formula, space group, case, theory, remark, work function Φ [eV], observed
CsTaTe3(10-10) slab, P63/mmc, 6.9 Å thick, PBEsol, -, 3.79, -
MnP, Pnma, "(100) surface, 10.3 Å film", r2SCAN, doubtful, 4.97, -
body-centered cubic gold(111) slab, -, 7.5 Å thick, PBEsol, -, 5.15, Au (Fm-3m): work function = 5.31 eV ((111) face)
PtPdSi2(010) slab, P21/m, 3.6 Å thick, PBEsol, -, 4.94, -
rock-salt zirconium(III) nitride(001) slab, Fm-3m, 4.6 Å thick, LDA, -, 2.95, ZrN (Fm-3m): work function = 3.9 eV
HfNi, -, "(001)-cut slab, about 8 Å thick, with zirconium in place of the outermost hafnium", PBEsol, -, 4.00, -
CaAgZn(001) slab, C2/m, 5.3 Å thick, PBEsol, -, 2.84, -
ordered W0.5Mo0.5Te2, -, "P_Te (site 2 of 4) in a sheet, 6.25% P substitution", PBE, doubtful, 4.46, -
NaCl-type tin antimonide(110) slab, -, 12.9 Å thick, PBE, -, 4.36, -
NiSe, P4/nmm, "sheet, 3 layers", PBE+D3(BJ), -, 4.82, -
BeFeNiSi, -, "(110) film, about 8 Å thick, with Mg for the outermost Be", PBE, -, 3.30, -
AgAl, R-3m, "(10-11) surface, 10.2 Å film", PBE, -, 4.00, -